First-principles data

r2SCAN meta-GGA run on Ti₂B₁₆ON₁₆(BO₃)₂ (space group P3̄) finished: computed energy gap = 2.56 eV
HSE06 hybrid DFT run on Sr₂CaZnGaAsO₄ (space group P4/nmm) finished: computed energy gap = 1.27 eV
r2SCAN+U run on Na₂V₃O₈ (space group P4bm) finished: computed energy gap = 1.55 eV
r2SCAN meta-GGA run on PdZr₂AsTe₂ (space group R3m) finished: computed energy gap = 0.00 eV
r2SCAN+rVV10 run on TlSb₃(N₃)₁₂ (space group P1) finished: computed energy gap = 1.16 eV
HSE06 hybrid DFT run on calcium orthoplumbate (space group Pbam) finished: computed energy gap = 2.75 eV; vs measured: optical gap = 2.94 eV (from a Tauc plot, at an unstated temperature, by diffuse reflectance, on a powder)
r2SCAN+rVV10 run on IrOsSbTeS₂ (space group P2₁) finished: computed energy gap = 0.70 eV
r2SCAN+rVV10 run on Ti₂HgCdB₃ (space group P3̄m1) finished: computed energy gap = 0.00 eV
HSE06 hybrid DFT run on In₂SeS₂ (space group Cm) finished: computed energy gap = 1.44 eV
r2SCAN meta-GGA run on NaPd₆Au (space group Fm3̄m) finished: computed energy gap = 0.00 eV
r2SCAN meta-GGA run on V4WC4 (space group I4/m) finished: computed energy gap = 0.00 eV
r2SCAN meta-GGA run on Cs₂MgGe (space group Cmcm) finished: computed energy gap = 0.42 eV
HSE06 hybrid DFT run on Ti₅O₇N₂ (space group C2/m) finished: computed energy gap = 2.41 eV
HSE06 hybrid DFT run on Rb₃Rh₂I₉ (space group R3̄c) finished: computed energy gap = 1.92 eV
r2SCAN meta-GGA run on Mn₂Al₃ (space group I4/mmm) finished: computed energy gap = 0.00 eV; vs measured: Mn2Al3 (phase not stated): band gap = 0 eV (metallic, no gap)
HSE06 hybrid DFT run on ordered Mg₀.₂₅Zn₀.₇₅O (space group Pmc2₁) finished: computed energy gap = 2.81 eV; vs measured: Mg0.25Zn0.75O (alloy, P63mc): band gap = 3.83 eV (film, optical absorption)
HSE06 hybrid DFT run on GaB₃As₄ (space group I4̄2m) finished: computed energy gap = 1.46 eV
HSE06 hybrid DFT run on MnInO₄F₂ (space group Cmme) finished: computed energy gap = 3.31 eV
r2SCAN meta-GGA run on Zr2OsIrSb2 (space group P-4m2) finished: computed energy gap = 0.00 eV
DFT-LDA run on Ni₄Al₃Ge (space group Im3̄m) finished: computed energy gap = 0.00 eV
GGA-PBEsol run on MoOsB₂ (space group Imm2) finished: computed energy gap = 0.00 eV
DD-r2SCANH with spin-orbit coupling run on Ga₃F₈ (space group I4/mmm) finished: computed energy gap = 8.88 eV
r2SCAN meta-GGA run on Ag₃₂SbO₁₆N₁₅S₈ (space group P1) finished: computed energy gap = 1.02 eV
r2SCAN+rVV10 run on Pb₂Hf₂Ge₁₁O₃₀ (space group C2/m) finished: computed energy gap = 1.62 eV
G0W0 with spin-orbit coupling run on MgGa2SiN4 (space group I-42m) finished: computed energy gap = 4.63 eV
r2SCAN meta-GGA run on Ba2La2Cu2Ti2O11 (space group P4/mmm) finished: computed energy gap = 0.46 eV
HSE06 hybrid DFT run on Na₂Sr₄(O₂)₅ (space group P1̄) finished: computed energy gap = 4.66 eV
HSE06 hybrid DFT run on Sr₆WO₆F₆ (space group R3̄) finished: computed energy gap = 5.09 eV
G0W0 with spin-orbit coupling run on Zn2AlSbTe2 (space group Cc) finished: computed energy gap = 2.25 eV
r2SCAN+rVV10 run on NaSb2Te2 (space group Immm) finished: computed energy gap = 0.00 eV
r2SCANh run on Ag₃₂OsO₂(N₂SO₂)₇N₂ (space group P1) finished: computed energy gap = 1.40 eV
HSE06 hybrid DFT run on IrTaO₄ (space group I4₁md) finished: computed energy gap = 2.52 eV